{"compound": "C4H6N4O3S2", "space_group": "P-1", "system": "-1.5% biaxial strain in the (100) plane", "method": "PET-MAD-S 1.6+D3(BJ) (machine-learned potential)", "average volume per atom [Å³ per atom]": 10.4, "experiment": "unstrained C4H6N4O3S2 (P-1): volume 10.81 Å³/atom (100 K, diffraction)"}